PBE gives orthorhombic InAlPAs in Pmm2 a wavenumber of the lowest-lying optical phonon at the Brillouin zone centre (negative if imaginary) of 81.65 cm^-1.

PBE predicts that InFe2GaO6 in P-3m1 (+0.75% biaxial strain in the (10-10) plane) has a mean atomic volume of 11 Å^3/atom.

WC predicts that trigonal CuAlNF in P3m1 has a mean atomic volume of 12 Å^3/atom.

PBE predicts that GaAl2 in P-3m1 (remark: without LO-TO splitting) has a highest optical phonon frequency at Γ of 252 cm^-1.

PBEsol predicts that trigonal MnNiSe2 in P-3m1 has a ρ of 7.122 g/cm3, a ⟨dNN⟩ of 2.493 Å, a length of lattice vector a of 3.637 Å, a c of 5.528 Å and a mean distance between the manganese site and the 8 closest atoms of 2.609 Å.

PBE gives hexagonal DyNi4C in P6/mmm a length of lattice vector a of 4.996 Å and a c of 6.758 Å.

PET-MAD-S 1.6 (machine-learned potential) predicts that orthorhombic Ta2NbAsO10 in Amm2 has a wavenumber of the lowest-lying optical phonon at the Brillouin zone centre (negative if imaginary) of 51.28 cm^-1.

r2SCAN+rVV10 gives tetragonal PtSe in P4_2/mmc a mean atomic volume of 21 Å^3/atom.

PBEsol gives MgPbS2 in Pmmn an average electron effective mass of 0.27 m0.

HSE06 gives a sheet of WMoSe4 (-1% biaxial strain in its plane) a theoretical energy band gap of 2.0 eV.

PBE gives rutile hafnium dioxide in P4_2/mnm (at 3 GPa) (remark: without LO-TO splitting) a highest optical phonon frequency at Γ of 794 cm^-1. In experiments on HfO2 (P21/c) at ambient pressure, the highest zone-centre phonon is 773 cm⁻¹ (Raman scattering).

PBEsol predicts that TiCo in P4/mmm (at 9 GPa) has a theoretical energy band gap of 0.0 eV. When TiCo (Pm-3m) at ambient pressure is measured, the band gap is 0 eV (a metal, no gap).

rSCAN predicts that tetragonal ordered PbS0.5Se0.5 in P4/mmm has a ΔE relative to C2/m of 7.55 meV per atom.

HSE06@PBE predicts that monoclinic SnGeSSe in Pm (-2% biaxial strain in the (001) plane) has a theoretical direct gap Eg,dir of 0.792 eV.

r²SCAN predicts that indium(III) nitride (remark: doubtful: so small a gap may close between the k-points) has a theoretical energy band gap of 0.1 eV. As measured, InN (P63mc) has a band gap of 0.7 eV (300 K, direct).

SevenNet-0 (machine-learned potential) gives cubic MgAl2N2F2 in F-43m an elastic modulus C11 of -82.29 GPa, an elastic modulus C12 of 178.7 GPa and an elastic modulus C44 of 34.49 GPa.

SCAN predicts that Al3NP2 in P3m1 has a mean atomic volume of 17 Å^3/atom.

r²SCAN gives tetragonal WGeSi in I4mm (at 6 GPa) a mean atomic volume of 14 Å^3/atom.

PBEsol gives orthorhombic Pb2AsVO6 in Amm2 a hole effective mass mh* harmonically averaged over directions of 0.557 m0.

vdW-DF-C09 gives tetragonal ordered Hf0.5Zr0.5O2 in P-4m2 a mean atomic volume of 11 Å^3/atom.

PET-OMAD-S (machine-learned potential) predicts that KAg2TaS4 in I-42m (remark: doubtful: it relaxed to a cell whose proportions differ from the given one's by over 8%) has a wavenumber of the lowest-lying optical phonon at the Brillouin zone centre (negative if imaginary) of -41.01 cm^-1.

BLYP gives a sheet of BiTeI (+1% biaxial strain in its plane) an E_strain of 1.311 meV per atom and a mean in-plane stress (σxx + σyy)/2 (negative in compression) of 0.313 N/m.

r2SCAN+rVV10 predicts that trigonal NbTiSe3Te in P3m1 (+1.5% biaxial strain in the (0001) plane, other dimensions held) has a theoretical energy band gap of 0.0 eV.

r²SCAN gives CuAu-I-type GaAs0.5Sb0.5 (+2.4% biaxial strain in the (001) plane, other dimensions held) (remark: without LO-TO splitting) a highest optical phonon frequency at Γ of 228 cm^-1.